Simulation summary

At the r2SCAN+rVV10 level, SrAl2Te4 (space group I422) shows a density of 4.68 g/cm³, an energy above competing phases of 14 meV/atom and a cohesive energy of 3.76 eV/atom. At the r²SCAN level, monoclinic Li2CaSiO4 (space group Cm) shows an electronic permittivity of 2.84, a lowest optical vibration at Γ of 77 cm⁻¹, a highest vibration at Γ, with the longitudinal shift of 1025 cm⁻¹ and a mean frequency of the polar vibrations of 154 cm⁻¹. According to r²SCAN, hexagonal Hf2BiS (space group P-6m2) has a formation energy of -0.78 eV/atom. At the r²SCAN level, Heusler LuCu2In (space group Fm-3m) shows a product of λ and the phonons' mean square energy in r2SCAN of 56 meV² and a logarithmic mean energy of the phonons that couple in r2SCAN of 11.0 meV. At the PBEsol level, cubic ZrMo3Tc4 (space group Im-3m) shows a volume of 15.3 Å³/atom. According to HSE06, orthorhombic K2PbO3 (space group Cmc21) has a calculated least direct gap of 2.75 eV. According to r²SCAN, zircon-type LuPO4 (space group I41/amd) (remark: without LO-TO splitting) has a highest zone-center phonon of 1067 cm-1. As measured, it has a highest zone-centre phonon of 1069 cm⁻¹ (single crystal, polarized micro-Raman at room temperature). According to r²SCAN, BaAuGa (space group P63/mmc) has a calculated band gap of 0.00 eV. According to r²SCAN, Mg2VN3 (space group C2/m) has a magnetic moment of 0.00 μB/atom. According to r2SCAN+rVV10, trigonal Y2AsI2 (space group P-3m1) has a formation energy of -1.73 eV/atom. At the r²SCAN level, BaBi2Nb2O9 (space group I4/mmm) shows a calculated band gap of 1.90 eV. In the lab, it shows a band gap of 3.3 eV (powder, UV-visible absorption edge). According to rev-vdW-DF2, hexagonal Bi2Ti2Po2S3 (space group P-6m2) has a density of 7.68 g/cm³ and a states at Fermi level of 0.69 per eV per atom. According to r²SCAN, the (010) surface of orthorhombic V3CAs (space group Cmcm) has a surface energy of 1.67 J/m2. At the r²SCAN level, trigonal AgMgInBr6 (space group P312) shows a hole mass in the heaviest direction of 1.78 mₑ, a holes' distance to the next band at their edge of 0.39 eV, an electrons' least distance to the next band, among the states near their edge of 2.18 eV, a holes' least distance to the next band, among the states near their edge of 0.00 eV and a mean hole mass within the layers in r2SCAN of 1.78 mₑ. At the r²SCAN level, CsIClF (space group P21/m) shows a volume of 38.4 Å³/atom. According to r2SCAN+rVV10, monoclinic SrCa2I6 (space group C2/m) has a magnetic moment of 0.00 μB/atom. According to r2SCAN+D4, YBiO2Cl2 (space group P21/m) has a lowest optical vibration at Γ of 79 cm⁻¹, a highest vibration at Γ, with the longitudinal shift of 577 cm⁻¹ and a least principal static permittivity of 8.31. According to HSE06, monoclinic ZnGaSnP3 (space group Cm) has a formation energy of -0.34 eV/atom. At the a learned potential, harmonic, on a structure that the potential relaxed and DFT didn't level, rhombohedral K6CdTe4 (space group R3m) shows a lowest optical phonon at Γ (negative if imaginary) by a learned potential of -40 cm⁻¹, a highest phonon at Γ without the LO shift by a learned potential of 163 cm⁻¹, a lowest phonon among the waves that double the cell (negative if imaginary) by a learned potential of -43 cm⁻¹, a most imaginary phonon (negative, or 0 if there is none) by a learned potential of -43 cm⁻¹ and a top of the phonon spectrum by a learned potential of 173 cm⁻¹. According to r²SCAN, orthorhombic KBC7 (space group Amm2) has a formation energy of -0.13 eV/atom. At the r2SCAN, of the electrons alone, at long wavelengths level, Na2SrSnS4 (space group I-42m) shows a refractive index of 2.053 and a birefringence of 0.035. According to PBEsol, LiCuSb (space group F-43m) has a magnetic moment of 0.00 μB/atom. According to r²SCAN, rhombohedral Na7Ca5O4 (space group R-3m) has a volume of 23.9 Å³/atom. At the r2SCAN+rVV10 level, rhombohedral Ba2Ag2I (space group R-3m) shows a formation energy of -0.83 eV/atom. According to DD-r2SCANH with spin-orbit coupling, Ga3Si2HSe3 (space group P-3m1) has an excess of the least direct gap over the band gap by DD-r2SCANH of 0.00 eV. According to PBEsol, Hf3SnC (space group Pm-3m) has a density of 12.38 g/cm³ and a states at Fermi level of 0.70 per eV per atom. At the r²SCAN level, BiI2Cl (space group C2/m) shows a density of 4.95 g/cm³, an energy above competing phases of 25 meV/atom and a cohesive energy of 2.24 eV/atom. According to G0W0@r2SCAN, triclinic B2S3 (space group P1) (gap: G0W0, wavelength: 589, thickness: 500) has a calculated band gap by G0W0 to which the spectrum is moved of 4.06 eV. Measurements on B2S3 (phase not stated) find a band gap of 3.7 eV. At the r²SCAN level, tetragonal CsOCN (space group P4mm) (window: 50 400) shows a strongest Raman line between 50 and 400 cm⁻¹ of 81 cm⁻¹, a scattering efficiency of the strongest Raman line between 50 and 400 cm⁻¹ of 381.1 10⁻⁹ per cm and steradian, a scattering efficiency of all the Raman lines between 50 and 400 cm⁻¹, longitudinal ones aside of 592.8 10⁻⁹ per cm and steradian, a share of the strongest Raman line between 50 and 400 cm⁻¹ in the spectrum's area of 58 % and a highest vibration at Γ, without the longitudinal shift of 2210 cm⁻¹. According to HSE06, CsTaN2 (space group I-42d) has a calculated band gap of 3.24 eV. Measurements on CsTaN2 (Fd-3m) find a band gap of 2.2 eV (powder, diffuse reflectance). According to r2SCAN, averaged at 300 K, MoTeSe (space group P63mc) has a mean hole mass of 1.12 mₑ. At the perturbation theory (r2SCAN) level, Rb2PtTe2 (space group Immm) (temperature: 300, bands: hse06, carriers: holes, doping: 19) shows an electronic permittivity, as AMSET was given it of 6.2.